Calculated properties

At the HSE06 level, orthorhombic ZnHgSSe (Pmm2) shows a calculated lowest direct bandgap of 1.150 eV.
According to HSE06@PBE, rhombohedral lead tin fluoride (R-3m) has a calculated lowest direct bandgap of 4.549 eV. In the lab, PbSnF4 (fluorite, Fm-3m) shows a band gap of 3.5 eV (quenched to room temperature).
At the AM05 level, trigonal SnLi2N2 (P-3m1) (+1.5% uniaxial strain along [0001], other dimensions held) shows a calculated lowest direct bandgap of 2.220 eV.
At the B3LYP level, InS (Pnnm) (remark: doubtful: the result may owe much to the strain of another method's geometry) shows a calculated lowest direct bandgap of 2.914 eV. Experimentally, it has a smallest direct gap of 2.58 eV (orthorhombic, single crystal, 10 K, optical absorption).
According to HSE06@PBE, rhombohedral AlGaO3 (R-3) has a calculated lowest direct bandgap of 5.962 eV. When AlGaO3 (alloy, R-3c) is measured, the band gap is 6.45 eV (film, XPS energy-loss onset).
According to rev-vdW-DF2, tetragonal ordered ZnSe0.5S0.5 (P-4m2) has a calculated lowest direct bandgap of 1.343 eV.
At the r2SCAN level, orthorhombic Hf2PbSrSe6 (Amm2) shows a calculated lowest direct bandgap of 0.830 eV.
According to PBE, rhombohedral AlGa5P6 (R3) has a calculated lowest direct bandgap of 1.395 eV.
According to RPBE, MgS (P63mc) (at 12 GPa) has a calculated lowest direct bandgap of 4.239 eV.
At the r2SCAN level, cubic aluminum phosphide (+1.6% biaxial strain in the (001) plane, other dimensions held) shows a calculated lowest direct bandgap of 3.597 eV. When unstrained AlP (F-43m) is measured, the smallest direct gap is 3.6 eV (298 K, at zone centre).
According to r2SCAN, Ge3Si (R3m) (-3% biaxial strain in the (10-10) plane) has a calculated lowest direct bandgap of 0.456 eV.
At the HSE06 level, orthorhombic LuGaO3 (Imm2) shows a calculated lowest direct bandgap of 4.635 eV.
According to GW (G0W0 from LDA), zinc-blende InP (F-43m) (+1.2% biaxial strain in the (001) plane) has a calculated lowest direct bandgap of 1.098 eV. Experiment gives unstrained InP (F-43m) a band gap of 1.35 eV (300 K).
At the RPBE level, cubic cesium lead bromide (Pm-3m) shows a calculated lowest direct bandgap of 2.147 eV.
At the PBEsol0 level, orthorhombic Al3PAsSb (Imm2) (on the lattice of Ga3PAsSb) shows a calculated lowest direct bandgap of 2.550 eV.
According to HSE06, MgHg4S5 (I-4) (-1.5% uniaxial strain along [110]) has a calculated lowest direct bandgap of 1.122 eV.